First-principles data

orthorhombic LuScTa2N4O2 (No. 42)
functional: MACE-MPA-0+D3(BJ) (machine-learned potential)
remark: without LO-TO splitting
maximum zone-center phonon frequency (no LO-TO splitting): 967 cm^-1

Ta4MoSSe9 (R3m), +2.4% biaxial strain in the (0001) plane, other dimensions held
functional: rev-vdW-DF2
density of states within about 0.4 eV of the Fermi energy: 0.557 states/eV per atom

Sc2GaAl3 (R-3m)
functional: HSE03
bulk elastic modulus: 92 GPa

rhombohedral Ir2Cu5 (No. 166)
functional: PET-OMat-S (machine-learned potential)
softest optical mode frequency at q = 0 (negative if unstable): 45.13 cm^-1

orthorhombic MnCr2Co5 (No. 65)
functional: DFT-PBEsol
calculated E_gap: 0.00 eV

monoclinic Ag2HfSSe2 (No. 12)
functional: WC
average electron effective mass: 0.39 mₑ

orthorhombic Ag3In2 (No. 70)
functional: SevenNet-l3i5 (machine-learned potential)
formation enthalpy: 0.00 eV per atom

C2H12B2N2 (P21/c)
functional: r²SCAN+D3(BJ)
lattice parameter along the a axis: 4.487 Å
b: 6.678 Å
density ρ: 1.106 g cm⁻³
avg. NN distance r_NN: 1.111 Å
lattice parameter β (conventional cell): 117.0 °
lab value: a = 4.576, b = 6.811 Å (single crystal, 100 K, single-crystal diffraction, on the paper's own axes)

Cd2Mg2Se3Te (P3m1)
functional: TASK
calculated lowest direct band-gap energy E_dir: 1.963 eV

trigonal ordered Si1.5Sn0.5C (No. 156), +0.75% (0001) biaxial strain
functional: DFT-PBEsol
density of states within about 0.4 eV of the Fermi energy: 0.133 states/eV per atom
elastic strain energy: 1.456 meV/atom
mean biaxial stress (tension positive): 2.014 GPa

monoclinic C4Cl6 (No. 12), at 6 GPa
functional: vdW-DF3-opt1
reciprocal of the direction-averaged inverse hole effective mass: 1.009 mₑ

ZrHf3N4 (Cmmm)
functional: DFT-PBEsol
calculated E_gap: 0.00 eV